Calculations on LiMgAlH₆ in P6₃, #173 with r2SCAN meta-GGA (remark: the crystal is unstable) yield a ΔE for H₂ release of -0.24 eV per molecule.
With HSE06 hybrid DFT, we obtain for Ba2TeCl2 in Pnma a calculated min. direct gap of 2.45 eV.
With HSE06 hybrid DFT, we obtain for MgInAlS₄ in I4̄, #82 a calculated min. direct gap of 3.77 eV.
With the RPA on formation and cohesion (on r²SCAN's orbitals), we obtain for α-GaF₃ a formation energy E_f at the RPA level of -2.81 eV/atom and a RPA cohesive energy of 4.04 eV/atom. As measured, GaF3 (R-3c) has a formation enthalpy of -1163 kJ/mol (298 K) and a cohesive energy of 4.35 eV per atom (heats of formation).
With r2SCAN meta-GGA, we obtain for MgGeN₂ in I4̄2d, #122 a ΔHf of -0.70 eV/atom.
Calculations on double perovskite Ba₂YNbO₆ with HSE06 hybrid DFT yield a calculated min. direct gap of 4.50 eV. As measured, Ba2YNbO6 (Fm-3m) has a band gap of 3.8 eV (powder, diffuse reflectance).
Calculations on NaLa2OsO6 in P21/c with HSE06 hybrid DFT yield a Young's modulus calculated with HSE06 of 143 GPa, a shear modulus of 55 GPa, a volumetric elastic modulus of 113.6 GPa and a minimum shear modulus of 37.9 GPa.
With r2SCAN meta-GGA, we obtain for CaB₂C₆ in Fmm2, #42 a magnetic moment per atom of 0.00 μB per atom.
Calculations on CuMnTeO₆ in Pc, #7 with a test of r²SCAN+U's magnetic order (no splitting calculated) (remark: not an altermagnet) yield a mean AM spin splitting at the HSE06 level of 0.000 eV.
With r²SCAN+DMFT at 600 K, paramagnetic, we obtain for Cu₂NiO₃ in Pmmn, #59 a largest single-axis instantaneous local moment from dynamical mean-field theory of 1.90 μB, a largest long-lived local moment along one axis in paramagnetic DMFT of 1.86 μB and a calculated energy gap of the paramagnetic state from dynamical mean-field theory of 3.0 eV.
With r2SCAN meta-GGA, we obtain for La2InO2 in I4/mmm a shear modulus of 31 GPa and a Young's modulus E of 79 GPa.
With r2SCAN meta-GGA, we obtain for a (0001)-oriented surface of Ba₃Ti₃O₆(BO₃)₂ in P6̄2m, #189 a γ_surf of 0.75 J/m².
Calculations on SrLaO₂(O₂) in Cm, #8 with r2SCAN meta-GGA (remark: not an altermagnet) yield a current spin polarization along the optimal direction of 0.00 %, a largest altermagnetic splitting between spin-up and spin-down bands of 0.00 eV and an average altermagnetic spin splitting of 0.000 eV.
With r²SCAN+DMFT at 600 K with a fixed double counting, we obtain for WMn₂B₄ in Immm, #71 a magnetic-ion contribution to the states at the poorer edge of the DMFT gap (0 if there is no gap or a wide band sets it) of 0.00 %.
Calculations on the (001) surface of Zr2TiC2 in C2/m with r2SCAN meta-GGA yield a γ_surf of 2.37 J/m².
With r2SCAN meta-GGA, we obtain for Fe₄Ni₁₅Rh in P4/mmm, #123 a shear modulus of 101 GPa and a Young's modulus E of 263 GPa.